First-principles data

diiridium trisulfide [Pbcn, No. 60] / r²SCAN+rVV10 / cohesive energy 5.40 eV per atom; vs lab value: cohesive energy 5.06 eV per atom
tungsten tetrachloride oxide [I4, No. 79] / r²SCANh / calculated band gap 2.84 eV
europium gallium selenide EuGa2Se4 [Fddd, No. 70] / BLYP / spin magnetic moment μS on the europium atom 6.89 μB
pyrochlore La2Hf2O7 [Fd-3m] / RPBE / ΔHf -3.36 eV per atom
gillespite (BaFeSi4O10) / HSE06+D3 (remark: D3 may have made this false) / ΔHf -2.87 eV per atom
FeB-type HfSi [Pnma] / r²SCAN, corrected for spin-orbit coupling / ΔHf -0.86 eV per atom; vs lab value: formation enthalpy -0.737 eV/atom (298 K)
YAg2 intermetallic [I4/mmm, No. 139] / r²SCAN+D4 / ΔHf -0.31 eV per atom; vs lab value: formation enthalpy -79.8 kJ/mol (high-temperature direct synthesis calorimetry)
huntite-type gadolinium ferroborate / vdW-DF2 / ΔHf -2.38 eV per atom
ilmenite-type magnesium titanium trioxide / B3LYP / εs 19.1; vs lab value: static permittivity 17 (ceramic, at 5 GHz)
europic fluoride [Pnma, No. 62] / DFT (PBE) / net magnetic moment μ 1.50 μB per atom
thortveitite-type dimanganese diphosphate / HSEsol / spin magnetic moment μS on the manganese atom 4.23 μB
calomel (mercury monochloride) / PBE0 / highest phonon frequency as q → 0 including the nonanalytic term 301 cm^-1
monoclinic cadmium metasilicate / vdW-DF3-opt2 / lattice constant a 6.989 Å / cell parameter along the b axis 7.309 Å / c-axis lattice parameter 15.114 Å / interaxial angle β 94.71 degrees; vs lab value: a = 6.946, b = 7.256, c = 15.07 Å (on the paper's own axes)
spinel Sn3N4 [Fd-3m] / SCAN / volume per atom 13.2 A^3/atom
trimanganese silicide [Fm-3m, No. 225] / vdW-DF-cx / volume per atom 10.8 A^3/atom; vs lab value: volume 11.67 Å³/atom (diffraction)
Ba2ZrS4 [I4/mmm] / r²SCAN+rVV10 / volume per atom 27.7 A^3/atom
Bi2Hg3S2Cl8 [C2/m, No. 12] / HSE06 hybrid DFT / lattice constant a 13.129 Å / cell parameter along the b axis 7.547 Å / c-axis lattice parameter 9.481 Å / interaxial angle β 116.62 degrees; vs lab value: a = 12.938, b = 7.383, c = 9.261 Å (on the paper's own axes)
rutile zinc(II) fluoride / SCAN / volume per atom 11.4 A^3/atom; vs lab value: volume 11.56 Å³/atom (diffraction)
magnesium monosulfide [F-43m, No. 216] / BEEF-vdW / calculated band gap 3.56 eV
B2 caesium iodide / HSEsol / shear modulus of a randomly oriented polycrystal 7.61 GPa / isotropic Young's modulus 18.9 GPa / isotropic Poisson ratio ν 0.242 / C11 24.6 GPa / C12 6.0 GPa / C13 6.0 GPa; vs lab value: shear modulus 7.1 GPa (cubic, 293 K, polycrystalline average calculated from single-crystal elastic data), Young's modulus 18 GPa (cubic, polycrystal, 293 K), Poisson's ratio 0.26 (CsCl type), C11 24.5 GPa (single crystal, 293 K, ultrasonic), C12 6.6 GPa (293 K)
lanthanum cobalt germanide LaCoGe3 [I4mm, No. 107] / rev-vdW-DF2 / longitudinal wave velocity vl 4.82 km/s / shear sound velocity 2.74 km/s / Debye temperature TD 342 K
strontium iron arsenide [I4/mmm, No. 139] / HSE06+D3 / volume per atom 19.5 A^3/atom; vs lab value: volume 19.04 Å³/atom (diffraction)
Dy4GaSbS9 [Aea2] / optB86b-vdW / ΔHf -1.67 eV per atom
chalcopyrite copper aluminium ditelluride / vdW-DF-cx / volume per atom 27.2 A^3/atom
fluorite-type CoSi2 [Fm-3m] / RPBE / lattice constant a 5.390 Å; vs lab value: a = 5.365 Å (300 K)
potassium tin sulfide K2Sn2S5 [C2/c, No. 15] / DFT (PBEsol) / ΔHf -0.78 eV per atom
Tl2TeI6 [P21/c, No. 14] / optB88-vdW / volume per atom 41.0 A^3/atom; vs lab value: volume 40.12 Å³/atom (diffraction)
rock-salt VN [Fm-3m] / vdW-DF2 / lattice constant a 4.227 Å; vs lab value: a = 4.132 Å
A15 triniobium germanide / DFT (PBEsol) / volume per atom 16.6 A^3/atom; vs lab value: volume 17.25 Å³/atom (diffraction)
sodium antimonide NaSb [P21/c, No. 14] / HSE06 hybrid DFT / lattice constant a 6.801 Å / cell parameter along the b axis 6.336 Å / c-axis lattice parameter 12.493 Å / interaxial angle β 117.62 degrees; vs lab value: a = 6.8, b = 6.34, c = 12.48 Å (experimental cell quoted from Crystal Structures 1, on the paper's own axes)
CeMoO4Cl [Pc, No. 7] / RPBE / volume per atom 17.0 A^3/atom; vs lab value: volume 15.71 Å³/atom (297 K, diffraction)
diopside (CaMgSi2O6) [C2/c] / DFT (PBE) / C33 250 GPa / C44 72.9 GPa / C66 62.2 GPa